We ran r²SCAN+U on NiRh2O4 [I41/amd] and found that its field gradient Vzz (O) is -0.89 ×10²¹ V/m², its field gradient's asymmetry (O) is 0.60, its quadrupole coupling size (O) is 0.550 MHz and its highest NQR line (O) is 0.155 MHz.

When InPd₁₂Sc₃ [P4/mmm, no. 123] is calculated with DFT (r2SCAN), the electrons per atom (filled shells, Sc 3d) is 1.7, the band centre from the Fermi level (filled shells, Sc 3d) is -2.56 eV, the electrons per atom (filled shells, Pd 4d) is 9.3, the band centre from the Fermi level (filled shells, Pd 4d) is -2.66 eV, the electrons per atom (filled shells, In 5s) is 1.2 and the band centre from the Fermi level (filled shells, In 5s) is -5.62 eV.

As measured, ZnGeP2 (I-42d) has a bulk modulus of 79 GPa (energy-dispersive x-ray diffraction in a diamond anvil cell). We ran DFT (r2SCAN) on ZnGeP₂ (zinc germanium phosphide) [P4̄m2, no. 115] and found that its bulk modulus is 85 GPa.

We ran r²SCAN+rVV10 shifted to the HSE06 gap on Cs₄P₂Se₉ [C2/c, no. 15] and found that its computed onset above band gap is 0.12 eV, its onset of direct absorption at 10 per μm is 3.03 eV, its direct absorption at 589 nm is 0.00 per μm and its efficiency of an ideal solar cell 0.5 μm thick by direct absorption is 11.1 %.

We ran DFT (r2SCAN) on AgS₂O₆F₂ (silver(II) fluorosulfate) [P2₁/c, no. 14] and found that its bulk over shear modulus is 2.90, its longitudinal sound speed is 2.89 km/s, its transverse sound speed is 1.40 km/s, its mean sound speed is 1.58 km/s, its Debye temperature is 191 K and its minimum lattice thermal conductivity is 0.52 W/(m K).

We ran DFT (r2SCAN) on Sn₃InPd₄La₂ [P4̄m2, no. 115] and found that its reflectance (450 nm) is 30 %, its reflectance (550 nm) is 52 %, its reflectance (633 nm) is 57 % and its reflectance (650 nm) is 57 %.

When AgCaF₆ [C2/m, no. 12] is calculated with r²SCAN shifted to the HSE06 gap, the refractive index at long wavelengths is 2.10, the electronic permittivity is 4.43, the refractive index at 589 nm is 2.92, the birefringence at long wavelengths is 0.520, the birefringence at 589 nm is 1.730 and the onset of direct absorption at 1 per μm is 2.07 eV.

When RbCoIrCl6 [C2] is calculated with r²SCAN+U+rVV10, the magnetic moment is 0.33 μB/atom.

When Ti2RhAuAl2 [P-6m2] is calculated with DFT (r2SCAN), the resistivity times mean free path along worst axis is 23.2 ×10⁻¹⁶ Ω m².

When Zn₃Au₂Pu [P6/mmm, no. 191] is calculated with DFT (r2SCAN), the formation energy is -0.41 eV/atom.

When In₄LaBa [F4̄3m, no. 216] is calculated with DFT (r2SCAN), the nearest neighbours (In–In) is 3.12 Å, the nearest neighbours (Ba–In) is 3.67 Å and the nearest neighbours (La–In) is 3.67 Å.

When ZrNa₂SiO₅ [P2₁/c, no. 14] is calculated with DFT (r2SCAN), the formation energy is -2.96 eV/atom.

When RhEuSr₃O₆ [R3̄c, no. 167] is calculated with DFT (r2SCAN), the volume is 14.4 Å³/atom.

When C₁₂H₁₃FO₄ [P2₁, no. 4] is calculated with r²SCAN with spin–orbit coupling, the valence spin splitting is 1 meV and the conduction spin splitting is 0.00 meV.

When CsSbP₂O₈ [P3̄, no. 147] is calculated with r²SCAN shifted to the HSE06 gap, the refractive index at long wavelengths is 1.62, the electronic permittivity is 2.62, the refractive index at 589 nm is 1.64, the birefringence at long wavelengths is 0.043, the birefringence at 589 nm is 0.049 and the Abbe number is 55.

We ran hybrid DFT (HSE06) on FrCmTe₂ [P6₃/mmc, no. 194] and found that its computed least direct gap is 2.01 eV and its computed band gap with spin-orbit coupling is 1.75 eV.

We ran DFT (r2SCAN) on Tc₂MnKO₈ [P3̄m1, no. 164] and found that its states at the Fermi level is 0.42 per eV per atom.

We ran DFT (r2SCAN) on Ir₆ZrSc₅ [Immm, no. 71] and found that its field gradient Vzz (Zr) is 1.18 ×10²¹ V/m², its field gradient's asymmetry (Zr) is 0.34, its quadrupole coupling size (Zr) is 5.00 MHz and its highest NQR line (Zr) is 1.47 MHz.

When V2Ni9Ga [P4/mmm] is calculated with DFT (r2SCAN), the electrons per atom (filled shells, V 3d) is 3.9, the band centre from the Fermi level (filled shells, V 3d) is -3.03 eV, the electrons per atom (filled shells, Ni 3d) is 8.8, the band centre from the Fermi level (filled shells, Ni 3d) is -2.46 eV, the electrons per atom (filled shells, Ga 4s) is 1.3 and the band centre from the Fermi level (filled shells, Ga 4s) is -7.79 eV.

When Al₂Mg₂Se₅ [P3̄m1, no. 164] is calculated with r²SCAN+rVV10, the volume is 23.1 Å³/atom.

We ran DFT (r2SCAN) on Al2SnO(BO3)2 [R32] and found that its electron density of states mass is 4.4 m_e, its effective density of conduction states at 300 K is 2.3e+20 per cm³, its distance to the next conduction band is 0.64 eV, its hole mass is 6.9 m_e, its hole density of states mass is 16 m_e and its effective density of valence states at 300 K is 1.5e+21 per cm³.

When Pt₅WV₄ [P4/mmm, no. 123] is calculated with DFT (r2SCAN), the mean Bader basin volume (V) is 10.0 Å³, the mean Bader basin volume (W) is 13.3 Å³ and the mean Bader basin volume (Pt) is 18.4 Å³.

We ran DFT (r2SCAN) on V₂K₂Rb₂O₇ [C2/m, no. 12] and found that its nearest neighbours (V–O) is 1.68 Å, its nearest neighbours (K–O) is 2.62 Å and its nearest neighbours (Rb–O) is 2.86 Å.

We ran r²SCAN+rVV10 on K4Nd3TbSe8 [R-3m] and found that its electron effective mass is 0.61 m_e.